CHGNet 0.3.0+D3(BJ) (machine-learned potential) predicts that cubic perovskite barium stannate has an atomic volume of 14 A^3/atom. Measurements on it find a volume of 13.87 Å³/atom (diffraction).
DFT (PBEsol) gives rutile-type chromium dioxide an atomic volume of 9 A^3/atom. Experiment gives CrO2 (P42/mnm) a volume of 9.50 Å³/atom (diffraction).
GFN1-xTB (tight binding) predicts that zinc-blende AlAs in F-43m has an atomic volume of 22 A^3/atom. Measurements on AlAs (F-43m) find a volume of 22.67 Å³/atom (diffraction).
PET-OMat-S (machine-learned potential) gives SrCaCr₂O₅ in No. 47 (remark: not the ground state) an atomic volume of 13 A^3/atom.
DFT (PBEsol) predicts that Fe₂Co₃PtNi₆ in No. 6 (+2% equibiaxial strain in (010)) has an atomic volume of 11 A^3/atom.
PBE+U gives Ni₃Ta₂O₈ in No. 2 an atomic volume of 11 A^3/atom.
PET-MAD-S 1.6 (machine-learned potential) predicts that cesium oxide in No. 166 (remark: doubtful: it relaxed to a cell whose proportions differ from the given one's by over 8%) has an atomic volume of 40 A^3/atom. Experiment gives it a volume of 33.10 Å³/atom (diffraction).
rev-vdW-DF2 predicts that GaGe₂SbTe₅ in No. 156 has an atomic volume of 28 A^3/atom.
PET-OMat-S+D3(BJ) (machine-learned potential) predicts that indium sulfide in No. 166 (-1.5% equibiaxial strain in (0001)) has an atomic volume of 22 A^3/atom. Experiment gives unstrained In2S3 (R-3c) a volume of 21.83 Å³/atom (diffraction).
DFT (PBE) predicts that Li₂CoNiO₄ in No. 164 has an atomic volume of 9 A^3/atom.
EAM (force field) predicts that PtNi5Al2 in R-3m (at 2 GPa) has an atomic volume of 12 A^3/atom.
rev-vdW-DF2 predicts that GeBi₂Sb₂Te₇ in No. 156 (+1% equibiaxial strain in (0001)) has an atomic volume of 33 A^3/atom.